Calculated properties

orthorhombic PdSi, (001) surface plane, 9.2 Å film / PBEsol / specific surface energy: 1.80 J/m²
ScSbSeTe2 (R3m, no. 160), 2D form, 3 layers / PBE+D3(BJ) / density of electronic states g(E) within roughly 0.2 eV on either side of the Fermi level: 0.222 states/eV per atom
Cu2InGaO4 (P-3m1, no. 164) / PBE / cell length a: 3.190 Å / c: 11.68 Å / ρ_calc: 6.064 g/cm³ / average nearest-neighbour interatomic distance: 1.927 Å / minimum distance between any two atoms: 1.861 Å
1T-HfS2 (P-3m1, no. 164), nitrogen incorporated on the sulfur sublattice (N_S), under +3% of biaxial strain in the (0001) plane, 16.7% N / PBE+D3(BJ) / cell length a: 3.706 Å / c: 5.361 Å / ⟨d⟩ from the doped site to its 3 NNs: 2.053 Å / ΔV/V (per-atom volumes): -5.714 %
Y2Ga4ScAlN8 (P3m1, no. 156) / PBE / reciprocal of the direction-averaged inverse hole effective mass: 1.081 m₀
NbSiC2 (P3m1), (11-20) surface, 4.8 Å film / PET-OMat-S (machine-learned potential) / specific surface energy: 1.83 J/m²
In4TeSe2S (Cm, no. 8) / r²SCAN+D3(BJ) / electron effective mass: 0.14 m₀
TaSiAs (P4/nmm) / PBEsol / density of electronic states g(E) within roughly 0.2 eV on either side of the Fermi level: 0.243 states/eV per atom
Ga5P2As2Sb (R3m), (11-20) surface, 8.1 Å film / LDA / E_vac − E_CBM: 4.11 eV
Pb2HfSnO6 (Pmm2, no. 25) / HSE06@PBE / theoretical E_gap: 3.48 eV
ordered InP0.5Sb0.5 (R3m, no. 160), (11-20) surface plane, 6.6 Å film / PBE / E_vac − E_CBM: 4.38 eV
ZrSnS4 (P3m1), In substituting for Sn, 1 in 4 / PBE+D3(BJ) (remark: doubtful: the moment doesn't fit the electron count, so bands are partly filled on this k-mesh) / net spin magnetic moment per cell: 0.562 Bohr magnetons / largest local spin magnetic moment μ_spin: 0.054 Bohr magnetons
MnP, (100) film, about 8 Å thick, with Te for the outermost P / PBE / WF: 4.41 eV
Hf2Ta2NbC5 (C2/m, no. 12), boron incorporated on the carbon sublattice (B_C) (next to 1 Hf, 2 Nb and 3 Ta), 1 in 15 / rev-vdW-DF2 (remark: doubtful: it includes the strain energy of another functional's geometry) / substitution energy: 0.29 eV
In3Al2As2Sb3 (Imm2) / HSE06 (remark: doubtful: the step to a band edge, which was taken from another method's bands, may not hold here) / theoretical max. energy gap near E_F: 0.531 eV / theoretical HOMO-LUMO energy gap ΔE_HL: 0.531 eV
Zr3GeO8 (I-42m, no. 121), neutral zirconium vacancy (V_Zr) (4-fold site), 24-atom cell, from the pure elements / SCAN (remark: doubtful: it includes the strain energy of another functional's geometry) / formation energy E_f: 16.96 eV
MgZnO2 (R-3m) / HSE06@PBE / theoretical smallest direct gap: 4.852 eV; vs measured: MgZnO2 (alloy, P63mc): band gap 4.5 eV (film)
beta-NaFeO2-type MgSiN2 / r²SCAN / cell length a: 5.269 Å / unit-cell parameter b: 6.447 Å / c: 4.982 Å / ρ_calc: 3.156 g/cm³ / average nearest-neighbour interatomic distance: 1.821 Å / minimum distance between any two atoms: 1.732 Å; vs measured: a = 5.282, b = 6.459, c = 4.986 Å (293 K, powder XRD, on the paper's own axes), density 3.12 g/cm³ (X-ray density, X-ray powder diffraction)
Mg2ZnO3 (C2/m, no. 12), (001) surface plane, 17.0 Å film / vdW-DF-C09 / ionisation energy: 5.52 eV
Fe (Fm-3m), (111) surface, 15.7 Å film / LDA (remark: doubtful) / WF: 5.13 eV; vs measured: Fe (Im-3m): work function 4.81 eV ((111) face)
Ga3Al2P4As (Cm, no. 8) / WC (remark: doubtful) / electron effective mass: 0.34 m₀
NbWS2Se2 (P3m1), N substituting for S (next to 3 Nb), 1 in 8 / vdW-DF-C09 (remark: doubtful: it includes the strain energy of another functional's geometry) / substitution energy: 0.88 eV
Al4P2S3 (P-6m2, no. 187) / r²SCAN+D3(BJ) / theoretical E_gap: 0.00 eV
Hf2ZrTiWN5 (Imm2, no. 44) / r²SCAN / formation energy per atom: -1.56 eV/atom